Computed values

At the OFR2 level, rhombohedral Hf₃Bi₂ [R3̄m] shows an energy of formation of -0.14 eV per atom. According to r²SCAN, trigonal Hg₄SSe₂Te [P3m1] (remark: without LO-TO splitting) has a top optical phonon of 246 cm⁻¹. According to HSE, Cu2NiSiO4 [P2/m] (+1.6% uniaxial strain along [001], other dimensions held) has a lowest optical phonon at the zone centre (negative if imaginary) of 108.2 cm⁻¹. At the GGA-PBEsol level, tetragonal Ga₂AlPAs₂ [I4̄m2] ((001) in-plane biaxial strain of +0.8%) (remark: without LO-TO splitting) shows a top optical phonon of 382 cm⁻¹. At the mBEEF level, monoclinic Sr₅CaAg₄Zn₂ [C2/m] (under 8 GPa) shows a volume of 24.6 Å³ per atom. At the HISS+SOC level, tetragonal Cu₂HgSiSe₄ [I4̄2m] shows a computed band gap of 1.46 eV. At the r²SCAN level, monoclinic Li₂Ga₂S₃Se [C2] ([001]–[010] shear strain: +4.5%) shows a lowest optical phonon at the zone centre (negative if imaginary) of 98.85 cm⁻¹, a mean electronic relative permittivity of 4.778 and a long-wavelength refractive index (mean over directions) of 2.186. At the GGA-PBEsol level, tetragonal Fr₂MnI₂Cl₄ [I4/mmm] ((001) in-plane biaxial strain of -0.5%) (remark: without LO-TO splitting) shows a top optical phonon of 340 cm⁻¹. At the HISS+SOC level, monoclinic Sb₆S₃Se₂Te₄ [Cm] shows a computed band gap of 0.29 eV. According to HSE, orthorhombic CuMg₃Zn₂ [Amm2] has a volume of 18.1 Å³ per atom. At the GGA-PBEsol level, rhombohedral Ni₂Ge₂STe₃ [R3m] shows an energy of formation of -0.14 eV per atom. According to rMS-RPBEl, orthorhombic TiNbAl [Imm2] (remark: doubtful: it includes the strain energy of another functional's geometry) has an energy of formation of -0.23 eV per atom. At the GGA-PBEsol level, tetragonal BeAg₂TiO₄ [I4̄2m] (remark: without LO-TO splitting) shows a top optical phonon of 718 cm⁻¹. According to N12, rhombohedral PbRhF₆ [R3̄] has a computed band gap of 0.00 eV. According to GGA-PBEsol, cubic ScNbCo₄ [F4̄3m] has an energy of formation of -0.27 eV per atom. According to DFT-LDA, Ta2WCO2 [Amm2] has a density of states within about 0.2 eV of the Fermi level of 0.532 states/eV per atom. At the PBEsol0 level, tetragonal cesium tin chloride [I4/mcm] (keeping the CsSnBr₃ lattice) shows a computed band gap of 2.39 eV. Experimentally, unstrained CsSnCl3 (phase not stated) has a band gap of 2.8 eV. According to TPSS, CdAlPSe [R3m] (remark: doubtful: it includes the strain energy of another functional's geometry) has an energy of formation of -0.56 eV per atom. According to HSE, monoclinic Cd₃ZnO₄ [Pm] has a computed band gap of 1.08 eV. When Cd3ZnO4 (alloy, Fm-3m) is measured, the optical gap is 2.8 eV. According to GGA-PBEsol, tetragonal Fe₆TlGe [P4/mmm] has a density of states within about 0.2 eV of the Fermi level of 0.565 states/eV per atom, a spin polarisation near the Fermi level of -61.77 %, a shear modulus (Hill average) of 66.38 GPa, a Young's modulus (Hill average) of 178.0 GPa, an elastic constant C11 of 246.5 GPa and an elastic constant C12 of 139.5 GPa. According to N12, monoclinic Cs₂NiPdCoS₄ [C2/m] has a largest spin moment on one atom of 0.875 μB and an energy of mixing from Cs2Pd2CoS4 and Cs2Ni2CoS4 in the Fmmm structure of 0.672 meV/atom. At the r2SCAN+D3(BJ) level, rhombohedral In₂Ga₂SSe₃ [R3m] shows a lattice constant a of 3.836 Å, a lattice constant c of 49.19 Å, a density of 5.070 g/cm³ and a mean distance to the nearest neighbour of 2.525 Å. At the PET-OMat-S (machine-learned potential) level, Cd4SSe3 [R3m] (-2% biaxial strain in the (0001) plane) shows a lowest optical phonon at the zone centre (negative if imaginary) of 27.84 cm⁻¹. At the SevenNet-l3i5+D3(BJ) (machine-learned potential) level, rhombohedral Sc₆YGaO₁₂ [R3̄] shows a shear modulus (Hill average) of 69.24 GPa, a Young's modulus (Hill average) of 183.5 GPa, an elastic constant C11 of 279.7 GPa, an elastic constant C12 of 109.8 GPa, an elastic constant C13 of 141.1 GPa and an elastic constant C33 of 231.9 GPa.